DFT results

Measurements on SrClF (P4/nmm) find a bulk modulus of 53.7 GPa. Within HSE06+D3, PbFCl-type SrClF is found to have a bulk elastic modulus of 56 GPa.
α-quartz-type GaAsO4 (space group P3121) was studied in PBE0, where its bulk elastic modulus equals 35 GPa.
Bi4Ge3O12 (space group I-43d) was studied in BLYP, where its bulk elastic modulus equals 40 GPa.
In the lab, VN (B1, Fm-3m) shows a bulk modulus of 268 GPa (film on MgO substrate, may not reflect bulk value). Within vdW-DF2, rock-salt VN (space group No. 225) is found to have a bulk elastic modulus of 237 GPa.
As measured, Zr2InC (P63/mmc) has a bulk modulus of 127 GPa (211 MAX phase, hexagonal, powder, high-pressure XRD in DAC). Zr₂InC MAX phase was studied in PBE+D3, where its bulk elastic modulus equals 128 GPa.
As measured, CrH (P63/mmc) has a bulk modulus of 248 GPa (298 K, DAC XRD compression). Within HSE06, hcp CrH is found to have a bulk elastic modulus of 96 GPa.
When Cu3Au (Pm-3m) is measured, the bulk modulus is 152 GPa. Within PBE0, L12 Cu₃Au (space group No. 221) is found to have a bulk elastic modulus of 137 GPa.
In the lab, CoAl (Pm-3m) shows a bulk modulus of 162 GPa. Within rev-vdW-DF2, B2 CoAl (space group No. 221) is found to have a bulk elastic modulus of 187 GPa.
Within rVV10, SrIn₂As₂ (space group No. 194) is found to have a bulk elastic modulus of 43 GPa.
Experimentally, HfC (Fm-3m) has a bulk modulus of 241 GPa (298 K). rock-salt HfC was studied in PBE, where its bulk elastic modulus equals 235 GPa.
Measurements on ZnCr2S4 (Fd-3m) find a bulk modulus of 96 GPa (300 K, synchrotron powder XRD in a diamond anvil cell with helium). thiospinel ZnCr₂S₄ was studied in PBEsol, where its bulk elastic modulus equals 97 GPa.
Measurements on CaAl2 (Fd-3m) find a bulk modulus of 47 GPa. C15 CaAl2 (space group Fd-3m) was studied in vdW-DF3-opt2, where its bulk elastic modulus equals 59 GPa.
CTGS (Ca₃Ga₃TaSi₂O₁₄) was studied in HSE06, where its bulk elastic modulus equals 109 GPa.
When TiNiSn (F-43m) is measured, the bulk modulus is 124.9 GPa. half-Heusler TiNiSn (space group F-43m) was studied in HSEsol, where its bulk elastic modulus equals 152 GPa.
Measurements on EuO (Fm-3m) find a bulk modulus of 92 GPa. EuO (space group Fm-3m) was studied in PBE0, where its bulk elastic modulus equals 94 GPa.
When MnCO3 (R-3c) is measured, the bulk modulus is 107 GPa. calcite-type MnCO₃ was studied in r2SCAN0, where its bulk elastic modulus equals 117 GPa.
Measurements on CuGaSe2 (I-42d) find a bulk modulus of 71 GPa (chalcopyrite). Within revPBE, chalcopyrite CuGaSe₂ is found to have a bulk elastic modulus of 54 GPa.
As measured, CdSiP2 (I-42d) has a bulk modulus of 97 GPa (chalcopyrite). Within r2SCAN+D3, chalcopyrite CdSiP₂ is found to have a bulk elastic modulus of 86 GPa.
Within r2SCAN+rVV10, Reuss's bound, as under hydrostatic pressure, mullite-type PbAlO(BO₃) is found to have a bulk elastic modulus of 84 GPa.
In experiments on NdB6 (Pm-3m), the bulk modulus is 205 GPa (single crystal, 200 K, ultrasonic). Within revTPSS, NdB₆ (space group No. 221) is found to have a bulk elastic modulus of 180 GPa.
Measurements on Cr2GeC (P63/mmc) find a bulk modulus of 169 GPa (powder, synchrotron XRD in a diamond anvil cell to 48 GPa). Within r²SCAN, Cr₂GeC MAX phase is found to have a bulk elastic modulus of 95 GPa.
Experiment gives CeAl2 (Fd-3m) a bulk modulus of 69 GPa. Within BLYP, cubic Laves phase CeAl₂ is found to have a bulk elastic modulus of 57 GPa.
Within rev-vdW-DF2, Bi2Ge3O9 (space group P63/m) is found to have a bulk elastic modulus of 50 GPa.
half-Heusler ZrNiSn (space group No. 216) was studied in LDA, where its bulk elastic modulus equals 145 GPa.